Calculated properties

According to DFT-r2SCAN, Rb2PbF6 (space group P31c, No. 159) has an E_form of -2.62 eV per atom.

According to r²SCAN+rVV10, Ba2ZnSb2 (space group Ibam) has an E_form of -1.07 eV per atom.

According to r²SCAN+rVV10, KCuZrS3 (space group Cmcm, No. 63) has an E_form of -1.50 eV per atom.

At the DFT-r2SCAN level, gamma-Be2(BO3)F shows an E_form of -3.01 eV per atom.

At the r²SCAN+U level, Ga5Cr3O12 (space group I213) shows an E_form of -2.20 eV per atom.

At the DFT-r2SCAN level, ScC (space group Cmcm, No. 63) shows an E_form of -0.25 eV per atom.

At the DFT-r2SCAN level, BaCr2As2 (space group I4/mmm, No. 139) shows an E_form of -0.74 eV per atom.

According to DFT-r2SCAN, RaF2 (space group Fm-3m) has an E_form of -4.07 eV per atom.

According to DFT-r2SCAN, ZrIrSb (space group F-43m) has an E_form of -1.11 eV per atom.

According to r²SCAN+rVV10, RbSbB6O12 (space group P2_13, No. 198) has an E_form of -2.36 eV per atom.

At the DFT-r2SCAN level, TaBeB (space group P63/mmc) shows an E_form of -0.71 eV per atom.

At the r²SCAN+rVV10 level, cotunnite-type PbBr2 shows an E_form of -1.06 eV per atom. In experiments on PbBr2 (Pnma), the formation enthalpy is -278.7 kJ/mol, or -0.9628 eV/atom (standard enthalpy quoted from a thermochemical table).

According to DFT-r2SCAN, K2UO4 (space group I4/mmm, No. 139) has an E_form of -2.85 eV per atom. As measured, K2UO4 (I4/mmm) has a formation enthalpy of -1921.3 kJ/mol, or -2.8447 eV/atom (298 K).

According to DFT-HSE06, celestine (SrSO4) has an E_form of -2.31 eV per atom. Measurements on it find a formation enthalpy of -345.3 kcal/mol (celestite, 298 K).

According to DFT-r2SCAN, CaAg5P (space group P4/nmm) has an E_form of -0.33 eV per atom.

According to DFT-HSE06, AgTaS3 (space group Cmcm, No. 63) has an E_form of -0.79 eV per atom.

At the DFT-r2SCAN level, Li3Al2 (space group R-3m, No. 166) shows an E_form of -0.19 eV per atom.

According to DFT-r2SCAN, Sc2ZrO5 (space group P-1, No. 2) has an E_form of -3.77 eV per atom.

According to DFT-r2SCAN, Ni2SbTe (space group P-6m2) has an E_form of -0.20 eV per atom.

According to DFT-PBEsol, Ba3SrSn3Si (space group Imm2, No. 44) has an E_form of -0.66 eV per atom.

According to rev-vdW-DF2, K2MgRuH6 (space group P-3m1) has an E_form of -0.34 eV per atom.

According to DFT-r2SCAN, Pb2InS2I (space group R3m) has an E_form of -0.59 eV per atom.

According to DFT-PBE, HfTa4N3 (space group R-3m, No. 166) has an E_form of -1.00 eV per atom.

According to DFT-r2SCAN, CoNiBeSi (space group P4_2/mmc, No. 131) has an E_form of -0.51 eV per atom.

At the DFT-r2SCAN level, NaTlSe2 (space group R-3m, No. 166) shows an E_form of -0.66 eV per atom.

According to DFT-r2SCAN, SrCd4 (space group I4/mmm, No. 139) has an E_form of -0.28 eV per atom.

At the DFT-r2SCAN level, Ti6MoGe (space group I4/mmm, No. 139) shows an E_form of -0.18 eV per atom.

According to r²SCAN+rVV10, B2AsS (space group P-3m1) has an E_form of -0.16 eV per atom.

At the DFT-r2SCAN level, Na2ZnS2 (space group Ibam, No. 72) shows an E_form of -1.17 eV per atom.

According to DFT-r2SCAN, NbO(PO4) (space group C2/m, No. 12) has an E_form of -2.65 eV per atom.

According to DFT-r2SCAN, LaB3C3 (space group Pm-3n) has an E_form of -0.13 eV per atom.

According to DFT-PBEsol, La2NiOsSi6 (space group Amm2) has an E_form of -0.73 eV per atom.